First-principles data

Ni3Fe (I4/mmm) | DFT-PBE | average volume per atom 11.1 A^3/atom [observed: Ni3Fe (Pm-3m): volume 11.14 Å³/atom (diffraction)]
SnGeO4 (P2_1/c), -0.75% (100) biaxial strain | DFT-PBE | average volume per atom 11.0 A^3/atom
GeZrO4 (P-4m2) | PBE+U | average volume per atom 11.0 A^3/atom [observed: GeZrO4 (I41/a): volume 10.41 Å³/atom (diffraction)]
NbWCo4 (F-43m), under uniaxial strain of -1.5% in the [001] direction | MACE-MPA-0 (machine-learned potential) | average volume per atom 12.3 A^3/atom
La2TiO5 (Pnma), +2% (010) biaxial strain | DFT-PBEsol | average volume per atom 15.4 A^3/atom [observed: unstrained La2TiO5 (Pnma): volume 15.46 Å³/atom (293 K, diffraction)]
LaZn2 (Imma), under 2 GPa pressure | DFT-PBEsol | average volume per atom 20.3 A^3/atom [observed: LaZn2 (Imma) at ambient pressure: volume 23.00 Å³/atom (diffraction)]
rock salt niobium monocarbide (Fm-3m) | SevenNet-0 (machine-learned potential) | average volume per atom 11.4 A^3/atom [observed: volume 11.16 Å³/atom (diffraction)]
Ni2AgSn (Fm-3m), +2.4% biaxial strain in the (110) plane | DFT-PBEsol | average volume per atom 14.5 A^3/atom
cubic CaRuO3 (Pm-3m), at 2.5 GPa | DFT-PBEsol | average volume per atom 11.4 A^3/atom [observed: CaRuO3 (Pnma) at ambient pressure: volume 11.29 Å³/atom (diffraction)]
TaMoCo2 (Cmmm) | DFT-PBE | average volume per atom 13.6 A^3/atom
TiSnSe4 (P2/m), under 4 GPa pressure | PBE+D3(BJ) | average volume per atom 21.6 A^3/atom
InGaN2 (Cm), +3% uniaxial strain along [001] | PET-OMat-S (machine-learned potential) | average volume per atom 14.0 A^3/atom
Hf2Ti2VN5 (C2/m) | DFT-r2SCAN | average volume per atom 10.3 A^3/atom
MgZnIn4O8 (F-43m), under 6 GPa pressure | PET-OMat-S+D3(BJ) (machine-learned potential) | average volume per atom 12.5 A^3/atom
In4GaAs5 (R3m), at 4 GPa | DFT-PBEsol | average volume per atom 25.5 A^3/atom
Ca3GeS (Pnma) | DFT (LDA) | average volume per atom 26.5 A^3/atom